Calculated properties

1. WO2 (P21/c): DFT-PBEsol volume per atom 9.9 Å³ per atom; vs measured: volume 11.09 Å³/atom (diffraction)
2. Co3Ni2Si10 (R-3m), -2.4% biaxial strain in the (11-20) plane: GFN1-xTB (tight binding) total energy per atom referenced to zero strain 9.816 meV/atom, average of the two in-plane principal stresses (tension taken as positive) -5.067 GPa